{"compound": "orthorhombic Si₄TaTi (010) surface", "space_group": "Amm2", "system": "7.1-Å-thick slab", "method": "r²SCAN+SOC", "remark": "doubtful: it includes the strain energy of another functional's geometry", "surface formation energy [J m-2]": 1.9}
{"compound": "monoclinic BrClCs₂O₆ (010) surface", "space_group": "Cm", "system": "6.4-Å-thick slab", "method": "MACE-MPA-0 (machine-learned potential)", "surface formation energy [J m-2]": 0.2}
{"compound": "monoclinic BiPd₃SbSe₂", "space_group": "C2/m", "method": "PW91", "density of states within about 0.4 eV of the Fermi energy [states/eV per atom]": 0.343}
{"compound": "monoclinic Ge₂O₆Ti", "space_group": "C2", "method": "GGA-PBE", "mixing energy relative to GeO₂ and TiO₂ in the P3121 structure [meV per atom]": -3.547}
{"compound": "hexagonal MoS₄Ta", "space_group": "P6̄m2", "system": "P(S) center (next to 3 Mo), 1 of 16 replaced", "method": "vdW-DF-C09", "remark": "doubtful: it includes the strain energy of another functional's geometry", "ΔE_sub [eV]": 2.0}
{"compound": "monoclinic InSb₃Se₂Te₄", "space_group": "Pm", "system": "sheet, 1 monolayer", "method": "PBE+D3(BJ)", "ΔHf [eV atom⁻¹]": -0.1}
{"compound": "B19 TiPt", "space_group": "Pmma", "system": "(100) surface, 4.6 Å film", "method": "PET-MAD-S 1.6 (machine-learned potential)", "surface formation energy [J m-2]": 1.8}
{"compound": "orthorhombic ordered Sn₀.₅Ge₀.₅O₂ (010) surface", "space_group": "Cmmm", "system": "6.6-Å-thick slab", "method": "SevenNet-0 (machine-learned potential)", "surface formation energy [J m-2]": 0.8}
{"compound": "ZrO2", "space_group": "Pca21", "system": "(100) surface, 5.3 Å film", "method": "AM05", "remark": "doubtful: it includes the strain energy of another functional's geometry", "surface formation energy [J m-2]": 1.2, "experiment": "ZrO2 (monoclinic, P21/c): mean surface energy 2.9 J/m² (surface enthalpy, hydrated surface, averaged over facets, calorimetry on nanoparticles)"}
{"compound": "MnP-type PdSi", "method": "PET-OMat-S (machine-learned potential)", "V/N [Å3/atom]": 15, "experiment": "volume 14.65 Å³/atom (diffraction)"}
{"compound": "Ga3AsSb2", "space_group": "I-4m2", "system": "(100) surface, 8.4 Å film", "method": "PBE+D3(BJ)", "ionization potential (IP) [eV]": 4.5}
{"compound": "tetragonal AsTa (110) surface", "space_group": "I4₁md", "system": "7.3-Å-thick slab", "method": "MS2", "remark": "doubtful: it includes the strain energy of another functional's geometry", "surface formation energy [J m-2]": 2.2}
{"compound": "hexagonal Li3P", "space_group": "P63/mmc", "system": "Ge substituting for P, under +2% of biaxial strain in the (0001) plane, 5.56% Ge", "method": "r²SCAN+D3(BJ)-ATM", "remark": "doubtful", "net spin magnetization integrated over the cell [Bohr magnetons]": 1}
{"compound": "SnF2", "space_group": "P41212", "system": "(001) surface, 10.7 Å film", "method": "GGA-PBE", "surface formation energy [J m-2]": 0.1}
{"compound": "KNO₃-III (112̄0) surface", "system": "8.3-Å-thick slab", "method": "SevenNet-0 (machine-learned potential)", "surface formation energy [J m-2]": 0.2}
{"compound": "rhombohedral C₃NZr₄", "space_group": "R3̄m", "method": "GGA-PBE", "density of states within about 0.2 eV of the Fermi energy [states/eV per atom]": 0.166}
{"compound": "NaLiO4", "space_group": "P2/m", "system": "(110) surface, 7.6 Å film", "method": "PBE+D3(BJ)", "work function [eV]": 4.8}
{"compound": "orthorhombic AgAl₂Cu (100) surface", "space_group": "Imm2", "system": "8.7-Å-thick slab", "method": "PW91", "surface formation energy [J m-2]": 1.1}
{"compound": "cubic H₆LiNaSi (110) surface", "space_group": "F4̄3m", "system": "10.0-Å-thick slab", "method": "r²SCAN", "shortest interatomic distance d_min [angstrom]": 1.533}
{"compound": "akimotoite (MgO₃Si)", "space_group": "R3̄", "system": "(0001)-oriented surface, 9.2-Å-thick slab", "method": "GGA-PBE", "ionization potential (IP) [eV]": 5.1}
{"compound": "tetragonal ordered Rb₀.₅Na₀.₅F (110) surface", "space_group": "P4/mmm", "system": "7.9-Å-thick slab", "method": "HSE06@PBE", "ionization potential (IP) [eV]": 7.2}
{"compound": "monoclinic ordered Ga₀.₅Al₀.₅Sb", "space_group": "Pm", "system": "In(Ga) center (site 2 of 3), 1 of 6 replaced", "method": "r²SCAN", "ΔE_sub [eV]": 0.1}
{"compound": "WMoSi4", "space_group": "C2/m", "system": "(100) surface, 11.7 Å film", "method": "GGA-PBE", "remark": "doubtful: it includes the strain energy of another functional's geometry", "surface formation energy [J m-2]": 2.5}
{"compound": "orthorhombic HfMoSi (010) surface", "space_group": "Pnma", "system": "6.9-Å-thick slab", "method": "GGA-PBEsol", "mean nearest-neighbour (NN) spacing [angstrom]": 2.557, "extent of the slab's atomic coordinates along the surface normal [angstrom]": 5.468, "shortest interatomic distance d_min [angstrom]": 2.485}
{"compound": "monoclinic AlIn₂N₄Sc (010) surface", "space_group": "Cm", "system": "3.4-Å-thick slab", "method": "GGA-PBEsol", "CBM depth below vacuum [eV]": 3.0}
{"compound": "monoclinic Si₄W₃Zr₂", "space_group": "C2/m", "method": "r²SCAN", "ΔHf [eV atom⁻¹]": 0.0}
{"compound": "B2 AlIr (110) surface", "system": "6.3-Å-thick slab", "method": "DFT-LDA", "remark": "doubtful: it includes the strain energy of another functional's geometry", "surface formation energy [J m-2]": 2.3}
{"compound": "orthorhombic LiSbZn", "space_group": "Cmc2₁", "system": "In(Zn) center, 1 of 8 replaced", "method": "GGA-PBEsol", "a-axis lattice constant [angstrom]": 4.594, "c-axis length [angstrom]": 7.087, "average distance from the dopant site to its 7 nearest neighbors [angstrom]": 2.954, "per-atom volume change ΔV/V0 [%]": 3.395}
{"compound": "rhombohedral CoNiSi₂Ta₂", "space_group": "R3m", "method": "GGA-PBE", "density of states within about 0.4 eV of the Fermi energy [states/eV per atom]": 0.479}
{"compound": "CdZn4SSe4", "space_group": "Imm2", "system": "(100) surface, 8.2 Å film", "method": "GGA-PBE", "mean nearest-neighbour (NN) spacing [angstrom]": 2.409, "extent of the slab's atomic coordinates along the surface normal [angstrom]": 6.670, "shortest interatomic distance d_min [angstrom]": 2.288}
{"compound": "Ge2SbAlS5", "space_group": "P3m1", "method": "r²SCAN+rVV10", "computed Eg^dir [eV]": 0.818}
{"compound": "monoclinic ordered Ta₀.₅Nb₀.₅P", "space_group": "Cm", "system": "Ge(P) center (site 1 of 6), 5.56% Ge substitution", "method": "GGA-PBE", "density of states within about 0.4 eV of the Fermi energy [states/eV per atom]": 0.246}